Computed values

GGA-PBE predicts that InCu3O2 in R-3m (remark: doubtful: it includes the strain energy of another functional's geometry) has an energy of formation of -0.36 eV per atom. PBE+D3 predicts that β-AgMgSb in P4/nmm (remark: doubtful: it includes the strain energy of another functional's geometry) has an energy of formation of -0.15 eV per atom. GGA-PBE gives La$_{2}$TeSO$_{2}$ in #39 an energy of formation of -2.53 eV per atom. SevenNet-0 (machine-learned potential) predicts that L12 CoPd$_{3}$ has an energy of formation of 0.04 eV per atom. GGA-PBEsol gives baddeleyite-type NbNO an energy of formation of -1.92 eV per atom. rSCAN gives ZnAl2Se2Te2 in C2 (remark: doubtful: it includes the strain energy of another functional's geometry) an energy of formation of -0.77 eV per atom. GGA-PBEsol gives EuGaAl2As in P3m1 an energy of formation of -0.46 eV per atom. r2SCAN meta-GGA gives ordered Mg$_{0.5}$Zn$_{0.5}$GeO$_{3}$ in #146 (remark: doubtful: it includes the strain energy of another functional's geometry) an energy of formation of -2.09 eV per atom. GGA-PBEsol gives ordered Ta$_{1.5}$Nb$_{1.5}$PN$_{2}$ in #1 an energy of formation of -0.94 eV per atom. In the lab, CrB (Cmcm) shows a formation enthalpy of -75.4 kJ/mol (orthorhombic). GGA-PBE gives CrB in Cmcm an energy of formation of -0.52 eV per atom. GGA-PBEsol gives Ni2GeSi in Pmn21 an energy of formation of -0.48 eV per atom. r2SCAN meta-GGA gives Sr$_{4}$Pd$_{8}$As$_{4}$BiSbP$_{2}$ in #107 an energy of formation of -0.80 eV per atom. PBE+rVV10L predicts that IrSn$_{2}$ in #225 has an energy of formation of -0.33 eV per atom. PET-MAD-S 1.6 (machine-learned potential) predicts that Ga$_{6}$P$_{2}$As$_{3}$Sb in #8 has an energy of formation of -0.39 eV per atom. optB88-vdW predicts that ordered Sn$_{0.0625}$Ge$_{0.0625}$Si$_{0.875}$ in #38 (remark: doubtful: it includes the strain energy of another functional's geometry) has an energy of formation of 0.05 eV per atom. PBE+D3(BJ) predicts that a 2D sheet of ReSTe in #160 (number of layers: 1) has an energy of formation of 0.03 eV per atom. Measurements on SiO2 (P3221) find a formation enthalpy of -910.6 kJ/mol (298.15 K, CODATA key value). WC gives silicon dioxide in #180 an energy of formation of -2.78 eV per atom. LAK gives calcite-type aluminum orthoborate an energy of formation of -2.99 eV per atom. PBE+D3(BJ) predicts that Ca3Hg3AsP2 in P-62m (remark: doubtful: it includes the strain energy of another functional's geometry) has an energy of formation of -0.62 eV per atom. DFT-LDA gives HfSnGe$_{4}$Si$_{2}$O$_{16}$ in #8 (remark: doubtful: it includes the strain energy of another functional's geometry) an energy of formation of -2.44 eV per atom. PET-OMat-S+D3(BJ) (machine-learned potential) gives ordered Al$_{0.75}$Ga$_{0.25}$Te$_{0.5}$Se$_{0.5}$ in #156 an energy of formation of -0.45 eV per atom. Experimentally, Ag3PO4 (P-43n) has a formation enthalpy of -990 kJ/mol (cubic, 298 K). GGA-PBEsol gives body-centered cubic silver orthophosphate an energy of formation of -1.08 eV per atom. PET-MAD-S 1.6 (machine-learned potential) gives molybdenum phosphide in #194 an energy of formation of -0.66 eV per atom. DFT-LDA gives MgPbO$_{2}$ in #99 an energy of formation of -1.89 eV per atom. SevenNet-l3i5 (machine-learned potential) predicts that HfVPd2Ni4Ge4 in I4mm, No. 107 has an energy of formation of -0.45 eV per atom. MACE-MPA-0 (machine-learned potential) predicts that Bi2TiAlO6 in I4mm (remark: doubtful: it relaxed to a cell whose proportions differ from the given one's by over 8%) has an energy of formation of -2.21 eV per atom. GGA-PBEsol predicts that a sheet of WMoTe3Se has an energy of formation of -0.27 eV per atom. vdW-DF-C09 predicts that ordered GeZr$_{0.5}$Ti$_{0.5}$O$_{4}$ in #10 (remark: doubtful: it includes the strain energy of another functional's geometry) has an energy of formation of -2.59 eV per atom. PBE+D3(BJ) predicts that a sheet of Ta2PdS6 in C2/m (1 layer) has an energy of formation of -0.86 eV per atom. rev-vdW-DF2 predicts that a sheet of HfZrTiSe6 in R3 (1 layer) has an energy of formation of -1.21 eV per atom. DFT-LDA gives AgCuAu$_{2}$Sn$_{2}$ in #63 (remark: doubtful: it includes the strain energy of another functional's geometry) an energy of formation of -0.06 eV per atom. Experiment gives TiN (Fm-3m) a formation enthalpy of -1.7508 eV/atom (298 K). GGA-PBE predicts that rock salt titanium mononitride in #225 has an energy of formation of -1.70 eV per atom.